MACE-MPA-0 (machine-learned potential) predicts that Ta8Ni3C (P422) has an atomic volume of 15.1 A^3/atom. SevenNet-l3i5 (machine-learned potential) predicts that CaNi2AgZn2 (P-3m1) has an atomic volume of 17.1 A^3/atom. HSE06+D3(BJ) gives rhombohedral VS2 (R3m, no. 160) (remark: without LO-TO splitting) a highest-frequency Γ mode without LO–TO splitting of 484 1/cm. When VS2 (P-3m1) is measured, the highest zone-centre phonon is 390 cm⁻¹ (powder, 5 K, far-infrared absorption in a CsI pellet). mBEEF predicts that cubic SnNiSc (F-43m, no. 216) has a density of states N(E) averaged over approximately E_F ± 0.2 eV of 0.974 states/eV per atom and a ⟨v_F⟩ of 3.140 10⁵ m/s. PBEsol gives orthorhombic tridymite (SiO2) (C2221, no. 20) (-3% uniaxial strain parallel to [001]) an atomic volume of 14.8 A^3/atom. Measurements on unstrained SiO2 (C2221) find a volume of 15.08 Å³/atom (diffraction). Stillinger-Weber (force field) gives rhombohedral Hg3Cd5Se4Te4 (R3m, no. 160) (remark: without LO-TO splitting) a highest-frequency Γ mode without LO–TO splitting of 241 1/cm. PBEsol predicts that LiInS2 (R-3m) has a modulus of rigidity (Hill average) of 35.97 GPa, a Young's modulus (Voigt–Reuss–Hill average) of 88.27 GPa, a single-crystal elastic constant C11 of 125.6 GPa, a single-crystal elastic constant C12 of 35.86 GPa and a single-crystal elastic constant C13 of 24.07 GPa. PBEsol predicts that Nb3WO8 (Pm-3m) (+1.6% uniaxial strain along [111]) has a lowest ω_opt(Γ) (< 0 if imaginary) of -191.2 1/cm. PBEsol gives tetragonal Cu4Ni2Y (I4/mmm, no. 139) a lowest ω_opt(Γ) (< 0 if imaginary) of 107.5 1/cm, a phonon-limited electrical resistivity ρ_c at room temperature of 22.12 micro-ohm cm, an electron-phonon coupling strength λ of 0.191 and an electronic mean free path ℓ at room temperature of 11.50 nm. r2SCAN gives rhombohedral WTi6O12 (R-3, no. 148) (remark: without LO-TO splitting) a highest-frequency Γ mode without LO–TO splitting of 599 1/cm. HSE06 gives tetragonal La2SrS2F4 (I4/mmm, no. 139) (biaxially strained by +1% in the (001) plane) a calculated direct band gap of 2.784 eV, a strain energy of 1.691 meV atom⁻¹ and an average in-plane normal stress (+ tensile, − compressive) of 1.481 GPa. r2SCAN predicts that triclinic Ni3Ir3Fe3VNb2 (P-1, no. 2) (remark: doubtful) has a mean bond length at the Nb site for 12-fold coordination of 2.657 Å. SCAN0 gives monoclinic V2SrO6 (C2/m, no. 12) (using the CaV2O6 cell parameters) a calculated energy band gap of 5.56 eV. LDA (VWN) gives NiCo2Sn2 (P3m1) a density of states N(E) averaged over approximately E_F ± 0.2 eV of 0.986 states/eV per atom. LDA gives monoclinic Cd6S3Se2Te (C2/m, no. 12) a calculated energy band gap of 0.00 eV. BEEF-vdW gives trigonal Hf2CN4 (P-3m1, no. 164) a calculated direct band gap of 2.772 eV.